{"formula": "ilmenite-type LiO3Ta", "sg": "R-3", "xc": "PBEsol", "calculated band gap [eV]": 4.24, "measured": "LiO3Ta (R3c): band gap = 4.7 eV"}
{"formula": "chalcopyrite As2SnZn", "xc": "r2SCAN", "lowest optical phonon at the zone centre (negative if imaginary) [cm⁻¹]": 66.68}
{"formula": "tetragonal CGe4Si5", "sg": "I-4m2", "case": "biaxially strained by +2% in the (001) plane, cell otherwise fixed", "xc": "PBE", "calculated band gap [eV]": 0.00}
{"formula": "hexagonal MnS8Ta4", "sg": "P63/mmc", "case": "sheared by +3% between the [1-100] and [11-20] axes", "xc": "PBEsol", "remark": "not the ground state", "net magnetic moment [μB/atom]": 0.26}
{"formula": "AlB3N3P", "sg": "Imm2", "case": "at 4.5 GPa", "xc": "optB88-vdW", "calculated smallest direct gap [eV]": 2.116}
{"formula": "tetragonal AlKTe2", "sg": "I4/mcm", "case": "-2% isotropic strain within the (001) plane", "xc": "BLYP+D3", "calculated band gap [eV]": 1.69}
{"formula": "trigonal N3Ta2W", "sg": "P3", "xc": "PW91", "remark": "doubtful: it includes the strain energy of another functional's geometry", "formation energy [eV/atom]": -0.83}
{"formula": "TiGe", "sg": "P63/mmc", "case": "started as P63/mmc", "xc": "LDA", "calculated band gap [eV]": 0.00}
{"formula": "CsCl-type CoSi", "sg": "Pm-3m", "xc": "rSCAN", "density of states within about 0.2 eV of the Fermi level [states/eV per atom]": 0.273, "mean Fermi velocity [10⁵ m/s]": 4.622, "spin polarisation near the Fermi level [%]": -27.32, "largest spin moment on one atom [μB]": 0.978}
{"formula": "ZrTiO4", "sg": "Cmmm", "case": "-0.8% biaxial strain in the (100) plane", "xc": "PET-OMAD-S (machine-learned potential)", "remark": "without LO-TO splitting", "highest zone-center phonon frequency [cm-1]": 786, "measured": "unstrained ZrTiO4 (alloy, Pbcn): highest zone-centre phonon = 799 cm⁻¹ (Raman spectroscopy)"}
{"formula": "tetragonal AsIn3Sb2", "sg": "I-4m2", "xc": "r2SCAN", "formation energy [eV/atom]": -0.27}
{"formula": "hexagonal C3Ga5N", "sg": "P63mc", "xc": "PBE", "hole mass (harmonic mean over directions) [m_e]": 0.436}